Computed values

Task: estimate the hybrid DFT (HSE06) result for HgAgSI in P222<sub>1</sub>.
Answer: calculated E<sub>g</sub> 1.46 eV

Q: What does DFT (r2SCAN) give for Zn<sub>2</sub>PtGd in I4/mmm?
A: The crystal density is 11.60 g/cm^3, the energy above the convex hull of competing phases is 174 meV atom⁻¹, the cohesive energy of the solid is 3.76 eV per atom and the DOS at E<sub>F</sub> is 0.41 per eV per atom.

Task: estimate the r²SCAN+U result for ScCoF<sub>6</sub> in P-1.
Answer: ΔE<sub>f</sub> -3.19 eV per atom

Q: What does DFT (r2SCAN) give for ZrMnCoIr in F-43m?
A: The ΔE<sub>f</sub> is -0.54 eV per atom.

Q: What does DFT (r2SCAN) give for Mn<sub>3</sub>Mg<sub>2</sub>Si<sub>5</sub>N<sub>10</sub> in Cm?
A: The net magnetic moment μ is 0.00 μB/atom.

Q: What does DFT (r2SCAN) give for CaPtC<sub>2</sub>N<sub>2</sub> in Cmcm?
A: The DOS at E<sub>F</sub> is 0.062 per eV per atom.

Q: What does r²SCAN+rVV10 give for TaWTe in P4/nmm?
A: The crystal density is 13.21 g/cm^3, the energy above the convex hull of competing phases is 215 meV atom⁻¹, the cohesive energy of the solid is 6.47 eV per atom and the DOS at E<sub>F</sub> is 0.47 per eV per atom.

Q: What does DFT (r2SCAN) give for NaOH in Pbcm?
A: The ΔE<sub>f</sub> is -1.44 eV per atom.
Measurements on NaOH (Cmcm) find a formation enthalpy of -425.8 kJ/mol (powder, 298.15 K, solution calorimetry in water).

Q: What does HSEsol give for sphalerite ZnTe?
A: The ΔE<sub>f</sub> is -0.58 eV per atom.
In experiments on it, the formation enthalpy is -117.6 kJ/mol.

Task: estimate the r²SCAN+D4 result for HfOHN in Pnma.
Answer: ΔE<sub>f</sub> -1.95 eV per atom

Q: What does DFT (r2SCAN) give for Pt<sub>3</sub>VMg<sub>2</sub> in P4/mmm?
A: The ΔE<sub>f</sub> is -0.79 eV per atom.

Q: What does DFT (r2SCAN) give for FeS in Pnnm?
A: The ΔE<sub>f</sub> is -0.51 eV per atom.
Measurements on FeS (troilite, P-62c) find a formation enthalpy of -100 kJ/mol (298.15 K).